First-principles data

[EAM (force field)] dhcp Al in P63/mmc (remark: without LO-TO splitting): top optical phonon = 303 cm⁻¹
[GGA-PBE] TiHfCN in P4/mmm, +0.75% biaxial strain in the (001) plane (remark: without LO-TO splitting): top optical phonon = 631 cm⁻¹
[PET-MAD-S 1.6 (machine-learned potential)] monoclinic ScBP2 in C2/m (remark: without LO-TO splitting): top optical phonon = 773 cm⁻¹
[GGA-PBEsol] KAgTa2O6 in R32 (remark: without LO-TO splitting): top optical phonon = 926 cm⁻¹
[Stillinger-Weber (force field)] Cd2Zn2S3Se in P3m1 (remark: without LO-TO splitting): top optical phonon = 445 cm⁻¹
[optB88-vdW] HfIr2 in Fd-3m (remark: without LO-TO splitting): top optical phonon = 262 cm⁻¹
[GGA-PBE] hexagonal LiMg in P-6m2, +0.75% biaxial strain in the (10-10) plane (remark: without LO-TO splitting): top optical phonon = 298 cm⁻¹
[GGA-PBEsol] chalcopyrite ZnSiAs2, -3% biaxial strain in the (001) plane, other dimensions held (remark: without LO-TO splitting): top optical phonon = 421 cm⁻¹
[GFN1-xTB (tight binding)] 2H-GaAs, -1.2% biaxial strain in the (0001) plane (remark: without LO-TO splitting): top optical phonon = 226 cm⁻¹ [experiment: GaAs (P63mc): highest zone-centre phonon = 267 cm⁻¹ (nanostructure, Raman scattering at room temperature)]
[rev-vdW-DF2] orthorhombic B3PAs2 in Imm2, +1.6% biaxial strain in the (100) plane (remark: without LO-TO splitting): top optical phonon = 727 cm⁻¹
[GGA-PBEsol] cubic SrF2 in Fm-3m (remark: without LO-TO splitting): top optical phonon = 284 cm⁻¹ [experiment: highest zone-centre phonon = 383 cm⁻¹ (fluorite, 300 K)]
[LDA] rhombohedral Na2CdSe2O6 in R-3m (remark: without LO-TO splitting): top optical phonon = 828 cm⁻¹
[AM05] cubic TiSiO4 in F-43m (remark: without LO-TO splitting): top optical phonon = 1066 cm⁻¹
[PET-OMAD-S (machine-learned potential)] rhombohedral ordered Si0.5Ge0.5 in R-3m (remark: without LO-TO splitting): top optical phonon = 459 cm⁻¹ [experiment: Si0.5Ge0.5 (diamond-type random alloy, Fd-3m): highest zone-centre phonon = 490 cm⁻¹ (film, 300 K, Raman scattering)]
[GFN1-xTB (tight binding)] NiSi2 in Fm-3m, -2.4% uniaxial strain along [001] (remark: without LO-TO splitting): top optical phonon = 226 cm⁻¹
[LDA] rhombohedral ZnSnO3 in R32 (remark: without LO-TO splitting): top optical phonon = 648 cm⁻¹
[SevenNet-0 (machine-learned potential)] monoclinic Sc2InGaO6 in Cm (remark: without LO-TO splitting): top optical phonon = 687 cm⁻¹
[Stillinger-Weber (force field)] WS2, sheet, +2% biaxial strain in its plane (remark: without LO-TO splitting): top optical phonon = 487 cm⁻¹
[rev-vdW-DF2] orthorhombic ordered Sn0.5Ge0.5O2 in Cmmm (remark: without LO-TO splitting): top optical phonon = 731 cm⁻¹
[PET-OMat-S (machine-learned potential)] trigonal Ge4SnC3 in P3m1 (remark: without LO-TO splitting): top optical phonon = 792 cm⁻¹
[MACE-MPA-0 (machine-learned potential)] monoclinic Ta4NbW3C4 in Pm (remark: without LO-TO splitting): top optical phonon = 567 cm⁻¹
[r2SCAN+rVV10] trigonal MgCdHgSe3 in P3m1 (remark: without LO-TO splitting): top optical phonon = 287 cm⁻¹
[optB88-vdW] tetragonal SiS2 in I-42d (remark: without LO-TO splitting): top optical phonon = 527 cm⁻¹ [experiment: SiS2 (bulk chain structure of edge-sharing tetrahedra, Ibam): highest zone-centre phonon = 630 cm⁻¹ (Raman)]
[GGA-PBEsol] Sr3V2O8 in R-3m, -1.2% uniaxial strain along [0001] (remark: without LO-TO splitting): top optical phonon = 903 cm⁻¹